Simulation summary

We ran PBEsol on HfTiO<sub>4</sub> (space group R-3m) and found that its average volume per atom is 10 Å³/atom.
We ran PET-OMat-S (machine-learned potential) on InGa<sub>4</sub>AsSb<sub>4</sub> (space group R3m) ((0001) biaxial strain, ε = +1%) and found that its average volume per atom is 31 Å³/atom.
We ran r2SCAN on SnGeSi<sub>2</sub>O<sub>8</sub> (space group P3) (at a pressure of 2 GPa) and found that its average volume per atom is 17 Å³/atom.
When Sn2Ge3Si3 (space group Cm) (-0.5% uniaxial strain along [100]) is calculated with PET-MAD-S 1.6 (machine-learned potential), the average volume per atom is 25 Å³/atom.
When Ge<sub>7</sub>Si (space group Amm2) is calculated with SevenNet-l3i5 (machine-learned potential), the average volume per atom is 23 Å³/atom.
In the lab, RbF (Fm-3m) shows a volume of 22.43 Å³/atom (diffraction). When rock-salt RbF (space group Fm-3m) is calculated with PET-MAD-S 1.6 (machine-learned potential), the average volume per atom is 22 Å³/atom.
When Cd<sub>3</sub>SiO<sub>5</sub> (space group P4/nmm) is calculated with PBEsol, the average volume per atom is 13 Å³/atom.
When TlCuMnN<sub>2</sub> (space group P-4m2) is calculated with r2SCAN, the average volume per atom is 16 Å³/atom.
When unstrained SiO2 (P3221) is measured, the volume is 12.54 Å³/atom (diffraction). When α-quartz SiO<sub>2</sub> ((0001) biaxial strain, ε = -2%) is calculated with rev-vdW-DF2, the average volume per atom is 12 Å³/atom.
We ran PBE on Ge<sub>4</sub>Sb<sub>2</sub>BrI (space group Cm) and found that its average volume per atom is 29 Å³/atom.
We ran PBEsol on ZrWMo<sub>2</sub>N<sub>4</sub> (space group P2/m) (at a pressure of 4.5 GPa) and found that its average volume per atom is 10 Å³/atom.
When Ti<sub>6</sub>ZnSn (space group P-6m2) ((11-20) biaxial strain, ε = +1%) is calculated with PBEsol, the average volume per atom is 17 Å³/atom.